First-principles data

Formula; Symmetry; Case; measured; Functional; Result
ZrGeO4; Cmmm, orthorhombic; +1% uniaxial strain along [100]; -; DFT-LDA; "energy relative to the unstrained structure 1.146 meV atom⁻¹; uniaxial stress σ (positive in tension) 3.391 GPa"
Bi2S3; -; 2D form; -; DFT (PBE); CBM depth below vacuum 5.36 eV
Sn2S3Se; P3m1, trigonal; -1.5% biaxial strain in the (11-20) plane; -; PBE+D3(BJ); "a-axis lattice constant 3.672 Å; lattice parameter c 11.62 Å; theoretical density 4.996 g/cm³; average nearest-neighbor distance 2.590 Å; minimum first-shell coordination distance d_min of Se 2.672 Å; maximum first-shell Se–neighbour separation r_max 2.688 Å"
HgCdO2; P4/mmm, tetragonal; +1.6% biaxial strain in the (001) plane; unstrained HgCdO2 (C2/m): volume = 15.04 Å³/atom (diffraction); DFT (PBE); average volume per atom 14.4 Å3/atom
open-framework Si (Si24); -; -1.5% biaxial strain in the (100) plane; "Si (Cmcm): a = 3.818, b = 10.692, c = 12.637 Å (powder X-ray diffraction, on the paper's own axes); unstrained Si (Si24, Cmcm): density = 2.163 g/cm³"; DFT (PBEsol); "a-axis lattice constant 3.857 Å; unit cell dimension b 10.53 Å; lattice parameter c 12.47 Å; theoretical density 2.210 g/cm³; average nearest-neighbor distance 2.312 Å; minimum first-shell coordination distance d_min of Si 2.307 Å"
Ca2AuAgSb4; P-4m2; -; -; PET-OMat-S (machine-learned potential); average volume per atom 25.5 Å3/atom
PtPdZrHfSi2; Pmc2_1, orthorhombic; +1.6% biaxial strain in the (010) plane; -; PBE0; theoretical E_gap 0.00 eV
Fe2Co4TlGa; R-3m; -; -; DFT (r2SCAN); maximum site-projected spin moment 3.023 μB